Computed values

Q: What does HSE06@PBE give for Sn2S3Se [Imm2]?
A: The calculated energy band gap is 1.45 eV.

Q: What does DFT (LDA) give for NiAg2Cu4 [I4mm]?
A: The calculated energy band gap is 0.00 eV.

Task: estimate the DFT-PBE result for Na3AsP2H18 [P-3m1] (under biaxial strain of +0.75% in the (10-10) plane).
Answer: calculated energy band gap 0.00 eV

Q: What does DFT-PBEsol give for AlGe2TaO6 [Fm-3m]?
A: The calculated energy band gap is 1.99 eV.

Task: estimate the DFT-PBEsol result for rutile germania [P42/mnm].
Answer: calculated energy band gap 1.44 eV
Experiment gives it an optical gap of 5.35 eV (rutile, direct-allowed transition).

Q: What does LAK give for Mg6PAs3 [R-3m]?
A: The calculated energy band gap is 1.38 eV.

Q: What does DFT-HSE06 give for Bi6Se2Te7 [C2/m]?
A: The calculated energy band gap is 0.90 eV.

Task: estimate the HSE06@PBE result for SnSiO4 [Fmmm].
Answer: calculated energy band gap 4.27 eV

Q: What does DFT-PBE give for Zr2TaN3 [P-3m1]?
A: The calculated energy band gap is 0.00 eV.

Q: What does HSE06@PBE give for Ge2SiN4 [Pm] ([001]–[010] shear strain: +3.6%)?
A: The calculated energy band gap is 4.38 eV.

Q: What does DFT-PBE give for AlCuO2 [P63/mmc] (on the lattice of ScCuO2)?
A: The calculated energy band gap is 1.04 eV.

Task: estimate the HSE06@PBE result for a sheet of Ge2PBr (+2.4% uniaxial strain along a shortest lattice vector).
Answer: calculated energy band gap 1.44 eV

Q: What does PBE+D3(BJ) give for silicon ditelluride [Ibam]?
A: The calculated energy band gap is 0.00 eV.

Q: What does vdW-DF2 give for Ga5P3As2 [R3m] (-1.5% uniaxial strain along [1-100])?
A: The calculated energy band gap is 0.66 eV.
As measured, unstrained GaAs0.4P0.6 (alloy, F-43m) has a band gap of 2.1 eV (300 K).

Task: estimate the GLLB-SC result for TaNbO5 [Cm] ([100]–[010] shear strain: +6.75%).
Answer: calculated energy band gap 4.44 eV

Q: What does PBE0@PBE give for Zn2In2O5 [P63/mmc] (+3% biaxial strain in the (0001) plane, other dimensions held)?
A: The calculated energy band gap is 2.89 eV.
Experimentally, Zn2In2O5 (phase not stated) has a band gap of 2.9 eV (3.6e+20 carriers per cm³).